Computed values

| Compound | Symmetry | System | Functional | Remark | Result | experiment |
|---|---|---|---|---|---|---|
| (010)-oriented Ba1 O6 Ru2 surface | Pbam, orthorhombic | 10.1 Å thick | mBEEF | - | electron work function 5.76 eV | - |
| Ti3Ir | Immm | - | PET-OMat-S (machine-learned potential) | - | lowest zone-center optical phonon frequency (negative if imaginary) 136.9 1/cm | - |
| Ba5 In1 Pt2 | Fmmm, orthorhombic | - | OFR2 | - | electronic density of states near the Fermi level (within about 0.4 eV) 0.763 states/eV per atom | - |
| (10-11)-oriented Br3 In1 Sn1 surface | R-3, rhombohedral | 12.8 Å thick | hybrid DFT (HSE06) | doubtful: it includes the strain energy of another functional's geometry | specific surface energy 0.08 J/m2 | - |
| Al1 Au4 Mg2 Sc1 | R-3m, rhombohedral | neutral vacant Sc site (VSc), simulation box of 32 atoms | DFT (r2SCAN) | - | electronic density of states near the Fermi level (within about 0.4 eV) 0.363 states/eV per atom | - |
| Fe1 Ni6 Rh1 | P-6m2, hexagonal | neutral Fe-on-Ni antisite (FeNi) (site 2 of 2), 24-atom supercell, elemental reference states | DFT-PBEsol | - | formation energy E_f -0.04 eV | - |
| Cs1 K2 Pd2 Rb1 Te4 | C2, monoclinic | - | hybrid DFT (HSE06) | - | theoretical VBM–CBM gap 1.10 eV | - |
| tungsten sulfoselenide | P-6m2, hexagonal | P atom occupying a S lattice site (PS), 1/8 substitution | optB88-vdW | - | theoretical widest band gap in the vicinity of the Fermi level 0.642 eV; theoretical E_LUMO − E_HOMO 0.000 eV | WSeS (P3m1): optical gap 1.9 eV (film, 1 layer, 0 K, photoluminescence) |
| S2 Sb2 Te1 | R3m, rhombohedral | Bi atom occupying a Sb lattice site (BiSb) (next to 3 S and 3 Te), 1/14 substitution | DFT (LDA) | doubtful: it includes the strain energy of another functional's geometry | ΔE_sub 0.54 eV | - |
| MgCd5STe5 | P3m1 | neutral S-on-Te antisite (site 3 of 5), 36-atom cell, from the pure elements | SevenNet-0 (machine-learned potential) | - | formation energy E_f -0.27 eV | - |
| Sc4CNSeS | P2/m | - | MGGAC | - | electronic density of states near the Fermi level (within about 0.4 eV) 0.265 states/eV per atom | - |
| Ni1 Sc1 Sn1 | - | film, in (100) orientation,, thickness ≈ 10 Å, Si substituted for the outermost Sn | DFT (r2SCAN) | - | electronic density of states near the Fermi level (within about 0.2 eV) 0.515 states/eV per atom | - |
| HfTaV | P3m1 | - | PBEsol+SOC | - | electronic density of states near the Fermi level (within about 0.4 eV) 1.409 states/eV per atom; maximum spin magnetic moment on a single atom 0.384 μ_B; maximum magnitude of the site-projected orbital moment 0.052 μ_B | - |
| Bi1 Ga1 Ge3 Te6 | Cm, monoclinic | neutral vacant Ge site (VGe) (site 2 of 3), 33-atom supercell, elemental reference states | PET-OMat-S (machine-learned potential) | doubtful: it includes the strain energy of another functional's geometry | formation energy E_f 1.04 eV | - |
| B1 Ir2 La1 Zn2 | P4/mmm, tetragonal | neutral vacant La site (VLa), 24-atom supercell, elemental reference states | PET-OMAD-S (machine-learned potential) | - | formation energy E_f 3.24 eV | - |
| (110)-oriented F5 K4 Rb1 surface | C2/m, monoclinic | 10.8 Å thick | DFT-PBEsol | - | CBM depth below vacuum 1.00 eV | - |
| Nb2MoSe2Te4 | P3m1 | S substituting for Se (site 1 of 2), 1 in 8 | DFT (r2SCAN) | doubtful: the cells may differ in a second way, such as a distortion that only some of them made, so their differences needn't come from the stated change | electronic density of states near the Fermi level (within about 0.4 eV) 0.595 states/eV per atom | - |
| Ba1 K1 Sb1 | P31m, trigonal | neutral Ba interstitial (Baᵢ), 27-atom supercell, elemental reference states | hybrid DFT (HSE06) | doubtful: it includes the strain energy of another functional's geometry | formation energy E_f 1.91 eV | - |
| Hf4 S1 Te9 Zr1 | Cm, monoclinic | - | r²SCAN+D3(BJ) | - | average layer-to-layer distance 6.749 Å | - |
| As1 Fe5 Sb3 | Imm2, orthorhombic | - | PBEsol+DMFT | - | theoretical VBM–CBM gap 0.00 eV | - |
| Cr1 F6 Fe1 Tl2 | I4/mmm, tetragonal | Zn atom occupying a Tl lattice site (ZnTl), 1/6 substitution | vdW-DF-C09 | doubtful: it includes the strain energy of another functional's geometry | ΔE_sub 1.77 eV | - |
| C3 N1 Y8 | R-3m, rhombohedral | - | MACE-MPA-0 (machine-learned potential) | - | modulus of rigidity (Hill average) 24.90 GPa; Young's modulus E in the Hill approximation 65.43 GPa; C11 159.5 GPa; C12 58.12 GPa; C13 22.71 GPa; C33 65.71 GPa | - |
| Ca4 N1 Pd2 | I4/mmm, tetragonal | H atom occupying a N lattice site (HN), 1/5 substitution | HSE12s | - | electronic density of states near the Fermi level (within about 0.4 eV) 0.393 states/eV per atom | - |
| barium cuprate | P3₁21, trigonal | neutral O interstitial (Oᵢ), 36-atom supercell, elemental reference states | r²SCAN+D3(BJ)-ATM | doubtful: it includes the strain energy of another functional's geometry | formation energy E_f -1.80 eV | - |
| Cd1 Lu1 | - | film, in (110) orientation,, thickness: approx. 13 Å | hybrid DFT (HSE06) | - | theoretical VBM–CBM gap 0.00 eV | - |
| Ag7 Pt2 | P-62m, hexagonal | - | DFT-PBEsol | - | electronic density of states near the Fermi level (within about 0.4 eV) 0.381 states/eV per atom | - |
| Hf2 Se10 Sn2 Ta1 | C2/m, monoclinic | - | DFT (r2SCAN) | doubtful: it includes the strain energy of another functional's geometry | ΔE_f -0.94 eV atom⁻¹ | - |
| Al2 As6 Ga5 P1 | I-4m2, tetragonal | neutral P-on-As antisite (PAs) (site 2 of 3), 28-atom supercell, elemental reference states | PET-OMat-S (machine-learned potential) | - | formation energy E_f -0.13 eV | - |
| SnSi5 | Cmc21 | Ga substituting for Si (site 2 of 5), 1 in 30 | rev-vdW-DF2 | doubtful: it includes the strain energy of another functional's geometry | ΔE_sub 0.03 eV | - |
| Au8 Ir1 | I4/mmm, tetragonal | - | r²SCAN-L | - | electronic density of states near the Fermi level (within about 0.4 eV) 0.547 states/eV per atom | - |
| Hf1 Pd6 Sc1 | P6₃/mmc, hexagonal | neutral vacant Hf site (VHf), simulation box of 32 atoms | DFT-PBEsol | - | electronic density of states near the Fermi level (within about 0.4 eV) 0.688 states/eV per atom | - |
| Ag2CrGaF8 | Cmmm | (010) surface, 7.6 Å film | HISS | - | theoretical VBM–CBM gap 5.30 eV | - |